Computed values

Experiment gives In2S3 (beta, I41/amd) a highest zone-centre phonon of 368 cm⁻¹ (300 K, Raman). DFT-PBEsol predicts that In2S3 [C2/m] (remark: without LO-TO splitting) has a highest Γ-point phonon frequency of 303 1/cm.
PET-OMat-S (machine-learned potential) predicts that Li1 Mg1 O3 Tl1 [Imm2] (remark: without LO-TO splitting) has a highest Γ-point phonon frequency of 550 1/cm.
SevenNet-0 (machine-learned potential) gives MnRu3Ga2 [P-3m1] (on the lattice of MnNi3Ga2) (remark: without LO-TO splitting) a highest Γ-point phonon frequency of 270 1/cm.
DFT-PBEsol gives ordered Si0.5Ge0.3Sn0.2 [R3m] (under an applied pressure of 2 GPa) (remark: without LO-TO splitting) a highest Γ-point phonon frequency of 479 1/cm.
Stillinger-Weber (force field) gives Cd1 Hg1 Se1 Te1 [Pm] (-0.8% uniaxial strain parallel to [001]) (remark: without LO-TO splitting) a highest Γ-point phonon frequency of 233 1/cm.
DFT-HSE06 gives As2 Cs1 Mg4 P1 [P4/mmm] (remark: without LO-TO splitting) a highest Γ-point phonon frequency of 324 1/cm.
PET-OMat-S (machine-learned potential) predicts that Ga1 Mg1 Pt2 [I4/mmm] (remark: without LO-TO splitting) has a highest Γ-point phonon frequency of 292 1/cm.
DFT-r2SCAN gives Cr1 F6 Rb1 [R-3] (-3.6% biaxial strain in (0001), no Poisson relaxation) (remark: without LO-TO splitting) a highest Γ-point phonon frequency of 669 1/cm.
PET-OMAD-S (machine-learned potential) gives Al5 Mo1 Ti2 [I4/mmm] (remark: without LO-TO splitting) a highest Γ-point phonon frequency of 340 1/cm.
DFT-r2SCAN predicts that Hg4SiGe3Te4 [P3m1] (remark: without LO-TO splitting) has a highest Γ-point phonon frequency of 225 1/cm.
DFT-PBEsol predicts that BaSrAl4S4Se4 [C222] (at 4 GPa) (remark: without LO-TO splitting) has a highest Γ-point phonon frequency of 494 1/cm.
DFT-HSE06 gives Be1 Mg3 Se2 Te2 [R3m] (remark: without LO-TO splitting) a highest Γ-point phonon frequency of 472 1/cm.
SevenNet-0 (machine-learned potential) predicts that Cd1 S7 Zn6 [R3m] (remark: without LO-TO splitting) has a highest Γ-point phonon frequency of 301 1/cm.
vdW-DF2 gives As1 Te1 Y1 [P4/nmm] (under an applied pressure of 4.5 GPa) (remark: without LO-TO splitting) a highest Γ-point phonon frequency of 180 1/cm.
DFT-PBEsol gives Al1 Ba1 Sn1 [P-6m2] (remark: without LO-TO splitting) a highest Γ-point phonon frequency of 308 1/cm.
PET-OMat-S (machine-learned potential) gives full-Heusler FeCo2Ga (+2.4% biaxial strain parallel to (001)) (remark: without LO-TO splitting) a highest Γ-point phonon frequency of 243 1/cm.
DFT-r2SCAN gives Cu2 La1 Mg1 [Fm-3m] (+2.4% biaxial strain parallel to (111)) (remark: without LO-TO splitting) a highest Γ-point phonon frequency of 238 1/cm.
PET-OMAD-S (machine-learned potential) predicts that Ca1 O6 Zn5 [C222] (remark: without LO-TO splitting) has a highest Γ-point phonon frequency of 532 1/cm.
DFT-PBEsol predicts that C4 Ge1 Pb2 Si3 [I-4m2] (keeping the Sn2Si3C4Ge lattice) (remark: without LO-TO splitting) has a highest Γ-point phonon frequency of 717 1/cm.
DFT-PBEsol predicts that Ca1 O6 Se1 Zn2 [R-3] (keeping the CaZn2TeO6 lattice) (remark: without LO-TO splitting) has a highest Γ-point phonon frequency of 647 1/cm.
HISS gives Be1 Ge1 Hg1 S4 [I-4] (remark: without LO-TO splitting) a highest Γ-point phonon frequency of 553 1/cm.
r²SCAN+rVV10 gives ordered W0.25Mo0.75Te2 [Imm2] (+1.5% biaxial strain parallel to (010)) (remark: without LO-TO splitting) a highest Γ-point phonon frequency of 289 1/cm.
DFT-HSE06 predicts that Ca1 Ge1 Ir2 Si1 [I4mm] (-1% biaxial strain parallel to (100)) (remark: without LO-TO splitting) has a highest Γ-point phonon frequency of 423 1/cm.
r²SCAN+rVV10 gives litharge (lead(II) oxide) (+1.5% biaxial strain parallel to (110)) (remark: without LO-TO splitting) a highest Γ-point phonon frequency of 422 1/cm.